Calculations on NaTmS₂ [R3̄m] (at 300 K) with r2SCAN meta-GGA yield a lattice component of thermal conductivity (κl) of 4.5 W/m-K, a lattice thermal conductivity κl in the absence of isotopic disorder of 4.5 W/m-K, a lattice thermal conductivity at a crystallite size of 100 nm of 3.2 W/m-K, a phonon thermal diffusivity Dph of 2.6 mm²/s, a CV per unit volume of 1.76 MJ/(m³ K) and a heat-capacity-weighted anharmonic linewidth (% of frequency) of 1.9.

Calculations on TiRuRhGa [F4̄3m] (at 300 K) with r2SCAN meta-GGA yield a 50% thermal conductivity accumulation frequency at 100 nm grain size of 138 cm^-1 and a 90% thermal conductivity accumulation frequency at 100 nm grain size of 213 cm^-1.

Calculations on holes in Sc4In2O9 [P-3c1] with HSE06 with spin–orbit coupling yield an absolute Seebeck coefficient S(T = 600 K) at doping level N = 1e+18 cm⁻³ of 810 μV K⁻¹, an absolute Seebeck coefficient S(T = 600 K) at doping level N = 1e+19 cm⁻³ of 612 μV K⁻¹, an absolute Seebeck coefficient S(T = 600 K) at doping level N = 1e+20 cm⁻³ of 414 μV K⁻¹ and an absolute Seebeck coefficient S(T = 600 K) at doping level N = 1e+21 cm⁻³ of 219 μV K⁻¹.

Calculations on ZnNiAl4O8 [R3m] with r2SCAN+U yield a heat capacity per unit mass at constant volume and 298 K of 0.657 J/g·K.

Calculations on holes in post-aragonite BaCO₃ with HSE06 with spin–orbit coupling yield an absolute Seebeck coefficient S(T = 300 K) at doping level N = 1e+18 cm⁻³ of 653 μV K⁻¹, an absolute Seebeck coefficient S(T = 300 K) at doping level N = 1e+19 cm⁻³ of 456 μV K⁻¹, an absolute Seebeck coefficient S(T = 300 K) at doping level N = 1e+20 cm⁻³ of 264 μV K⁻¹ and an absolute Seebeck coefficient S(T = 300 K) at doping level N = 1e+21 cm⁻³ of 108 μV K⁻¹.

Calculations on Mn₃Sn₂ [Pnma] with r2SCAN meta-GGA yield a single-axis rms displacement u_rms (Mn, 298 K) of 0.086 Å and a single-axis rms displacement u_rms (Sn, 298 K) of 0.089 Å.

With r2SCAN meta-GGA, we obtain for GeSi [C2/m] (at 600 K) an a-axis lattice thermal conductivity of 16 W/m-K, a lattice contribution to the b-axis thermal conductivity of 27 W/m-K and a lattice thermal conductivity κl in the c direction of 19 W/m-K.

With r2SCAN meta-GGA, we obtain for NaI₃O₈ [P4̄] (at 300 K) a lattice thermal conductivity along the a axis within a single 100 nm grain of 0.85 W/m-K, a lattice thermal conductivity κL of an individual 100 nm crystallite along the b axis of 0.85 W/m-K and a phonon thermal conductivity in the c direction inside one 100 nm grain of 0.69 W/m-K.

With r2SCAN meta-GGA, we obtain for RbLiHfS₃ [Cmcm] a mean on-site interatomic force constant (IFC) for Rb of 30 N/m, a mean on-site interatomic force constant (IFC) for Li of 81 N/m, a mean on-site interatomic force constant (IFC) for Hf of 160 N/m and a mean on-site interatomic force constant (IFC) for S of 116 N/m.

Calculations on Ca(SCN)₂ [C2/c] with r2SCAN meta-GGA yield an average volume per atom of 17.3 Å3/atom. In the lab, Ca(SCN)2 (C2/c) shows a volume of 17.37 Å³/atom (diffraction).

Calculations on Ge₃Te₂Se [P3m1] (at 600 K) with r2SCAN+rVV10 yield a median free path ℓ of the phonons that carry heat of 4.5 nm, a κ-weighted median phonon speed of 1.7 km/s and a median heat-carrier lifetime of 2.5 ps.

With r2SCAN with spin–orbit coupling, we obtain for Ba₂MgBi₂ [Cmc2₁] (remark: The undoped crystal's own electrons and holes change the coefficient by 10 μV/K or more up to 10¹⁸ per cm³ at 600 K and up to 10¹⁹ at 900 K, and the second set's often at heavier doping and lower temperature too. Those values, of which some even have their sign reversed, hang on the gap, and on giving electrons and holes the same relaxation time. r2SCAN usually makes a gap too narrow. HSE06 gives these bands a gap of 0.47 eV) an intrinsic c-axis conductivity normalised by the relaxation time τ at 300 K of 7.4e-05 ×10¹⁸ per Ω m s, an intrinsic c-axis conductivity normalised by the relaxation time τ at 600 K of 0.025 ×10¹⁸ per Ω m s and an intrinsic c-axis conductivity normalised by the relaxation time τ at 900 K of 0.23 ×10¹⁸ per Ω m s.

Calculations on CoPtO2 [R-3m] with r2SCAN meta-GGA yield a dNN(Co–O) of 1.89 Å and a dNN(Pt–O) of 2.00 Å.

With r2SCAN meta-GGA, we obtain for Cs₂AlP₃O₁₀ [P2₁/c] a Cs-projected mean phonon frequency of 59 cm^-1, an Al-projected mean phonon frequency of 406 cm^-1, a P-projected mean phonon frequency of 647 cm^-1 and an O-projected mean phonon frequency of 528 cm^-1.

Calculations on Sr₂N [R3̄m] with r2SCAN+rVV10 yield a F_vib including zero-point energy at 50 K of 34 meV per atom, a F_vib including zero-point energy at 100 K of 30 meV per atom, a F_vib including zero-point energy at 200 K of 11 meV per atom, a F_vib including zero-point energy at 298 K of -19 meV per atom, a F_vib including zero-point energy at 600 K of -151 meV per atom and a F_vib including zero-point energy at 1000 K of -386 meV per atom.

With r2SCAN meta-GGA, we obtain for NaInS₂ [R3̄m] a mean on-site interatomic force constant (IFC) for Na of 33 N/m, a mean on-site interatomic force constant (IFC) for In of 118 N/m and a mean on-site interatomic force constant (IFC) for S of 100 N/m.

With r2SCAN+rVV10, we obtain for Al2SbTe4 [P4/nnc] a F_vib including zero-point energy at 50 K of 26 meV per atom, a F_vib including zero-point energy at 100 K of 20 meV per atom, a F_vib including zero-point energy at 200 K of -6 meV per atom, a F_vib including zero-point energy at 298 K of -43 meV per atom, a F_vib including zero-point energy at 600 K of -199 meV per atom and a F_vib including zero-point energy at 1000 K of -464 meV per atom.

Calculations on Sr2NbO3N [Cmcm] with HSE06 with spin–orbit coupling yield an intrinsic electrical conductivity divided by the relaxation time at 900 K of 0.0010 ×10¹⁸ per Ω m s.

With HSE06 with spin–orbit coupling, we obtain for holes in Sr₇W₄O₁₉ [C2/m] (remark: The holes are so heavy that they may hop rather than move in bands, which the calculation assumes) an absolute Seebeck coefficient S(T = 300 K) at doping level N = 1e+18 cm⁻³ of 771 μV K⁻¹, an absolute Seebeck coefficient S(T = 300 K) at doping level N = 1e+19 cm⁻³ of 572 μV K⁻¹, an absolute Seebeck coefficient S(T = 300 K) at doping level N = 1e+20 cm⁻³ of 375 μV K⁻¹ and an absolute Seebeck coefficient S(T = 300 K) at doping level N = 1e+21 cm⁻³ of 183 μV K⁻¹.

With r2SCAN meta-GGA, we obtain for Mo3Al8 [C2/m] (at 600 K) an a-axis lattice thermal conductivity of 6.8 W/m-K, a lattice contribution to the b-axis thermal conductivity of 7.5 W/m-K and a lattice thermal conductivity κl in the c direction of 6.4 W/m-K.

Calculations on CaMnTi₂O₆ [P4₂mc] with r2SCAN+U and HSE06 yield a static k value of 77.1.

Calculations on holes in YCo(CN)₆ [P6₃/mmc] with r2SCAN with spin–orbit coupling (remark: The holes are so heavy that they may hop rather than move in bands, which the calculation assumes) yield an absolute Seebeck coefficient S(T = 900 K) at doping level N = 1e+18 cm⁻³ of 811 μV K⁻¹, an absolute Seebeck coefficient S(T = 900 K) at doping level N = 1e+19 cm⁻³ of 613 μV K⁻¹, an absolute Seebeck coefficient S(T = 900 K) at doping level N = 1e+20 cm⁻³ of 415 μV K⁻¹ and an absolute Seebeck coefficient S(T = 900 K) at doping level N = 1e+21 cm⁻³ of 217 μV K⁻¹.

With r2SCAN meta-GGA, we obtain for Ca₂ZnAsN [P2₁/m] a dNN(Zn–N) of 1.90 Å, a dNN(Ca–N) of 2.31 Å and a dNN(Zn–As) of 2.40 Å.

Calculations on ScGe₂ [Cmcm] with r2SCAN meta-GGA yield a mean on-site interatomic force constant (IFC) for Sc of 121 N/m and a mean on-site interatomic force constant (IFC) for Ge of 100 N/m.